{"formula": "VMnBa2O6", "sg": "Fm-3m, #225", "case": "under 10 GPa", "xc": "PBEsol", "N(E) within ~0.2 eV of E_F [states/eV per atom]": 0.208, "DOS spin polarization near E_F [%]": -61.18, "highest spin moment of any atom [μB]": 2.179}
{"formula": "PbPd", "sg": "Cmcm, #63", "xc": "vdW-DF3-opt2", "N(E) within ~0.2 eV of E_F [states/eV per atom]": 0.542, "mean carrier speed at the Fermi energy [10⁵ m/s]": 7.800}
{"formula": "CuPd2La2", "sg": "C2/m, #12", "xc": "PBEsol", "N(E) within ~0.2 eV of E_F [states/eV per atom]": 0.696}
{"formula": "Ga5Al3Ca2", "sg": "Amm2, #38", "case": "ε_biax = +2% in the (010) plane", "xc": "PBEsol", "N(E) within ~0.2 eV of E_F [states/eV per atom]": 0.230, "mean biaxial stress (tension positive) [GPa]": 2.238}
{"formula": "Ti6C", "sg": "P-31m", "xc": "r2SCAN+SOC", "N(E) within ~0.2 eV of E_F [states/eV per atom]": 0.743}
{"formula": "Ti6CO2", "sg": "P-31m, #162", "xc": "HISS", "N(E) within ~0.2 eV of E_F [states/eV per atom]": 0.505}
{"formula": "AlAu7", "sg": "P2/m", "xc": "BEEF-vdW", "N(E) within ~0.2 eV of E_F [states/eV per atom]": 0.330}
{"formula": "AlNiTcTi", "sg": "F-43m, #216", "xc": "MS2", "N(E) within ~0.2 eV of E_F [states/eV per atom]": 0.085}
{"formula": "CuZn2Ge", "sg": "P63/mmc", "xc": "vdW-DF-C09", "N(E) within ~0.2 eV of E_F [states/eV per atom]": 0.321}
{"formula": "LaAu5", "sg": "P6/mmm", "case": "on the lattice of PuAu5", "xc": "LDA", "N(E) within ~0.2 eV of E_F [states/eV per atom]": 0.507}
{"formula": "SnVS3Se", "sg": "Pm, #6", "xc": "r2SCAN+rVV10", "N(E) within ~0.2 eV of E_F [states/eV per atom]": 0.230, "DOS spin polarization near E_F [%]": 76.76, "highest spin moment of any atom [μB]": 1.273}
{"formula": "VNb2N3", "sg": "R32, #155", "xc": "WC", "N(E) within ~0.2 eV of E_F [states/eV per atom]": 0.148}
{"formula": "MnGa4", "sg": "Im-3m", "case": "+1% biaxial strain in the (110) plane", "experiment": "unstrained MnGa4 (cubic PtHg4 type, Im-3m): ordered moment = 0.8 μB (for Mn, 1.5 K, neutron powder diffraction)", "xc": "PBEsol", "remark": "not the ground state", "N(E) within ~0.2 eV of E_F [states/eV per atom]": 0.444, "DOS spin polarization near E_F [%]": 45.71, "highest spin moment of any atom [μB]": 0.605, "magnetocrystalline anisotropy energy E_MCA (positive favors an easy axis) [meV per atom]": 0.001, "magnetocrystalline anisotropy constant K (K > 0 for an easy axis) [MJ/m³]": 0.007, "orbital contribution to the magnetic moment of the most magnetic element [μB]": -0.006}
{"formula": "AuAg2Sb4", "sg": "C2/m, #12", "xc": "HSE06", "N(E) within ~0.2 eV of E_F [states/eV per atom]": 0.433}
{"formula": "Pt3Rh", "sg": "Pmmn, #59", "xc": "PBEsol+SOC", "N(E) within ~0.2 eV of E_F [states/eV per atom]": 1.755}
{"formula": "Zn2Pt3Hf", "sg": "P4/mmm, #123", "xc": "r2SCAN-L", "remark": "doubtful: it relaxed to a cell whose proportions differ from the given one's by over 8%", "N(E) within ~0.2 eV of E_F [states/eV per atom]": 0.494}
{"formula": "HfZr2N", "sg": "Immm", "xc": "SCAN", "N(E) within ~0.2 eV of E_F [states/eV per atom]": 0.521, "mean carrier speed at the Fermi energy [10⁵ m/s]": 3.870}
{"formula": "RuBaPF", "sg": "P4/nmm, #129", "case": "uniaxial strain ε = +1% along [100]", "xc": "revTPSS", "N(E) within ~0.2 eV of E_F [states/eV per atom]": 0.295}
{"formula": "CuAuSb", "sg": "F-43m, #216", "xc": "r2SCAN", "N(E) within ~0.2 eV of E_F [states/eV per atom]": 0.333, "mean carrier speed at the Fermi energy [10⁵ m/s]": 9.651}
{"formula": "Ni2VZrSi4", "sg": "P4mm, #99", "xc": "LDA", "N(E) within ~0.2 eV of E_F [states/eV per atom]": 0.763, "highest spin moment of any atom [μB]": 0.000}
{"formula": "ScCa3NSb2", "sg": "Immm, #71", "case": "uniaxial strain ε = +0.5% along [010]", "xc": "PBEsol", "N(E) within ~0.2 eV of E_F [states/eV per atom]": 0.038, "energy relative to the unstrained structure [meV per atom]": 0.207, "uniaxial tensile stress (negative in compression) [GPa]": 0.621}
{"formula": "CoOs4Hf5", "sg": "P4/mmm, #123", "case": "ε_biax = +1.5% in the (001) plane", "xc": "HSEsol", "N(E) within ~0.2 eV of E_F [states/eV per atom]": 0.202}
{"formula": "Na4NiO4", "sg": "C2/m", "xc": "r2SCAN", "N(E) within ~0.2 eV of E_F [states/eV per atom]": 0.295, "DOS spin polarization near E_F [%]": -97.46, "highest spin moment of any atom [μB]": 0.957}
{"formula": "Al4NPSb2", "sg": "R3m, #160", "case": "same cell size and shape as Ga4NPSb2", "xc": "r2SCAN", "N(E) within ~0.2 eV of E_F [states/eV per atom]": 0.092}
{"formula": "Cu7Rh", "sg": "Fm-3m, #225", "xc": "PBEsol", "N(E) within ~0.2 eV of E_F [states/eV per atom]": 0.460, "isotropic shear modulus μ (Hill approximation) [GPa]": 57.51, "VRH Young's modulus [GPa]": 155.9, "single-crystal elastic constant C11 [GPa]": 217.7, "single-crystal elastic constant C12 [GPa]": 160.0, "single-crystal elastic constant C44 [GPa]": 90.99}
{"formula": "MgTaRh2", "sg": "Fm-3m", "xc": "r2SCAN-L", "N(E) within ~0.2 eV of E_F [states/eV per atom]": 0.771, "mean carrier speed at the Fermi energy [10⁵ m/s]": 3.085}
{"formula": "Ni4EuSb2", "sg": "R-3m, #166", "xc": "r2SCAN", "N(E) within ~0.2 eV of E_F [states/eV per atom]": 0.807, "DOS spin polarization near E_F [%]": 32.32, "highest spin moment of any atom [μB]": 6.887}
{"formula": "Pt2Si (diplatinum silicide)", "sg": "P63/mmc, #194", "xc": "WC", "N(E) within ~0.2 eV of E_F [states/eV per atom]": 0.376}
{"formula": "Sn6AuCu3", "sg": "R-3m, #166", "case": "uniaxial strain ε = -3% along [0001]", "xc": "r2SCAN", "N(E) within ~0.2 eV of E_F [states/eV per atom]": 0.374, "energy relative to the unstrained structure [meV per atom]": 5.160, "uniaxial tensile stress (negative in compression) [GPa]": -2.434}
{"formula": "Ag3Ti2", "sg": "I4/mmm, #139", "case": "under 15 GPa", "xc": "rMS-RPBEl", "N(E) within ~0.2 eV of E_F [states/eV per atom]": 0.647, "DOS spin polarization near E_F [%]": 8.09, "highest spin moment of any atom [μB]": 0.724}
{"formula": "AlNiCo", "sg": "P3m1, #156", "xc": "LDA", "N(E) within ~0.2 eV of E_F [states/eV per atom]": 1.032, "DOS spin polarization near E_F [%]": -48.28, "highest spin moment of any atom [μB]": 1.666}
{"formula": "CrTe2 (chromium ditelluride)", "sg": "Pnnm, #58", "xc": "PBEsol+SOC", "remark": "not the ground state", "N(E) within ~0.2 eV of E_F [states/eV per atom]": 0.543, "highest spin moment of any atom [μB]": 2.323, "magnitude of the largest atomic orbital magnetic moment [μB]": 0.005}